Task: estimate the optPBE-vdW result for B2NAs in No. 115 (+1.6% strain along the [001] axis, no transverse cell relaxation).
Answer: E(ε) − E(0) 3.163 meV per atom and uniaxial normal stress (compression negative) 6.592 GPa

Task: estimate the LDA result for In2Ag2SnSb in P4mm.
Answer: formation energy per atom 0.04 eV per atom

Q: What does rev-vdW-DF2 give for Sr2PdSn3 in No. 8?
A: The average volume per atom is 28.7 Å³/atom.

Q: What does r2SCAN give for Ta2CoRu5 in No. 139 (under 1.5 GPa pressure)?
A: The density of states within about 0.2 eV of the Fermi energy is 1.039 states/eV per atom.

Task: estimate the PET-OMat-S (machine-learned potential) result for MoFeIr2 in I-4m2.
Answer: lowest q = 0 optical phonon frequency ν_opt (minus sign if imaginary) 116.9 cm^-1

Q: What does LDA give for AgCuHgGeSe4 in No. 82 ((100) in-plane biaxial strain of +1%, no out-of-plane cell relaxation)?
A: The E(ε) − E(0) is 2.029 meV per atom and the average in-plane stress (tensile positive) is 1.312 GPa.

Task: estimate the PET-MAD-S 1.6 (machine-learned potential) result for ordered Mo0.5W0.5Si2 in No. 65 (using the MoWGe4 cell parameters) (remark: without LO-TO splitting).
Answer: highest-frequency Γ mode without LO–TO splitting 349 cm^-1

Q: What does PBEsol+DMFT give for La3FeIn in No. 99?
A: The largest paramagnetic-state d-shell local moment at long times is 0.145 μ_B, the largest instantaneous d-electron local moment is 1.676 μ_B and the QP mass enhancement is 1.077.

Q: What does r²SCAN+SOC give for M'-type yttrium tantalate ((010) in-plane biaxial strain of -1.5%, no out-of-plane cell relaxation)?
A: The E(ε) − E(0) is 8.042 meV per atom and the average in-plane stress (tensile positive) is -7.239 GPa.

Task: estimate the HSE06 result for GdAgO2 in R-3m.
Answer: largest on-site spin moment 6.934 μ_B

Q: What does PBEsol give for CrNiAuPd in No. 47?
A: The calculated bandgap is 0.00 eV.

Task: estimate the r2SCAN result for Bi2In2S5O in No. 1 (biaxial ε∥ = -0.75%, (010) plane).
Answer: longest O–neighbour distance in the first coordination sphere 2.304 angstrom and strain perpendicular to the (010) plane 0.955 %

Task: estimate the rMS-RPBEl result for CaYCd2 in No. 225.
Answer: density of states within about 0.2 eV of the Fermi energy 0.575 states/eV per atom and mean magnitude of the group velocity on the Fermi surface 5.950 10⁵ m/s

Task: estimate the HSE06 result for KVOBr3Cl in P1 (-0.75% biaxial strain in the (001) plane).
Answer: calculated bandgap 2.02 eV

Q: What does HSE06 give for TaCoPtZn in No. 119?
A: The lowest q = 0 optical phonon frequency ν_opt (minus sign if imaginary) is 138.4 cm^-1.

Task: estimate the rMS-RPBEl result for Fr2BaCl4 in I4/mmm (remark: doubtful).
Answer: hole conductivity effective mass (directional harmonic mean) 5.155 m_0

Q: What does HSE06 give for Mg2PbI6 in No. 12 (remark: doubtful: it includes the strain energy of another functional's geometry)?
A: The formation energy per atom is -1.11 eV per atom.

Q: What does r2SCAN give for Na2Ag3Br5 in C2/m?
A: The hole conductivity effective mass (directional harmonic mean) is 0.911 m_0.

Experiment gives unstrained V2O5 (Pmmn) a highest zone-centre phonon of 992 cm⁻¹ (Raman spectroscopy).
Task: estimate the PBEsol result for alpha-vanadium pentoxide in No. 59 (biaxial ε∥ = +3%, (100) plane) (remark: without LO-TO splitting).
Answer: highest-frequency Γ mode without LO–TO splitting 1038 cm^-1

Q: What does HSE06 give for Hg2SiS4 in No. 121 (remark: without LO-TO splitting)?
A: The highest-frequency Γ mode without LO–TO splitting is 528 cm^-1.

In the lab, Si3N4 (P31c) shows a volume of 10.49 Å³/atom (diffraction).
Q: What does r2SCAN give for alpha-Si3N4 in P31c?
A: The average volume per atom is 10.4 Å³/atom.

Task: estimate the PBEsol result for Pt2CuSi in No. 123.
Answer: formation energy per atom -0.38 eV per atom

Task: estimate the r²SCAN+D4 result for BaCa2SeO6 in No. 148 (biaxial ε∥ = +2%, (0001) plane).
Answer: ⟨ε∞⟩ 3.554, static refractive index n(0) averaged over directions 1.885 and ne − no -0.015

As measured, unstrained CdSnP2 (chalcopyrite, I-42d) has a band gap of 1.17 eV.
Q: What does PBEsol give for chalcopyrite cadmium tin phosphide in No. 122 (applied [001]–[100] shear of +2.25%)?
A: The calculated bandgap is 0.31 eV.

Q: What does PBEsol give for BaZnTiSe4 in P4/nbm?
A: The calculated bandgap is 1.65 eV.

Q: What does TM give for HfPdCuSn in No. 216?
A: The formation energy per atom is -0.50 eV per atom.

Q: What does TPSS give for Fe3PtN in Pm-3m?
A: The average volume per atom is 11.3 Å³/atom.

Q: What does HSE06 give for ordered Sc0.5Al0.5N in No. 160 ((0001) in-plane biaxial strain of +3%, no out-of-plane cell relaxation)?
A: The calculated bandgap is 4.12 eV.

Task: estimate the LDA result for Sb2Al3As5 in I-4m2 (at 3 GPa).
Answer: lowest q = 0 optical phonon frequency ν_opt (minus sign if imaginary) -31.77 cm^-1

Task: estimate the PBEsol result for LuAg2Al in No. 225.
Answer: EPC constant λ 0.463 and electronic mean free path ℓ at 300 K 7.206 nm

Q: What does LDA give for Sr2AlVO6 in No. 225?
A: The calculated bandgap is 1.21 eV.

Task: estimate the r2SCAN result for CsRb2KH4 in P4/mmm (-4.5% biaxial strain in the (001) plane).
Answer: average volume per atom 25.6 Å³/atom